- wollastonite (CaSiO3) in P-1, no. 2, Ga_Si center (site 2 of 3), on 1 of 6 sublattice sites: DFT-LDA (remark: doubtful: it includes the strain energy of another functional's geometry) substitutional energy 6.05 eV
- C40 VSi2, (0001) facet, slab thickness = 6.3 Å: RPBE workfunction 3.87 eV [experiment: VSi2 (P6222): work function 3.2 eV (298 K)]
- InGaAlP3 in P3m1, no. 156, Cd_In center, on 1 of 4 sublattice sites: HSE03 (remark: doubtful) total spin moment ms of the cell 0.000 Bohr magnetons, maximum spin magnetic moment on a single atom 0.000 Bohr magnetons
- rock-salt NiH, (001) facet, slab thickness = 11.2 Å: PW91 (remark: doubtful) DOS near EF (about ±0.2 eV) 0.488 states/eV per atom
- beta-Si3N4 in P6_3/m, no. 176, (0001) facet, slab thickness = 7.3 Å: PBEsol+D3 IP 5.73 eV
- TiC2O6 in C222, no. 21: GW (G0W0 from PBE) computed energy band gap 4.90 eV
- 3R-WS2 in R3m, no. 160, isolated sheet, 2-layer: DFT-LDA computed energy band gap 1.40 eV [experiment: WS2 (R3m): band gap 2.38 eV (nanostructure, 1 layer, 295 K, scanning tunnelling spectroscopy)]
- CsCl-type LaZn: DFT-LDA DOS near EF (about ±0.4 eV) 0.987 states/eV per atom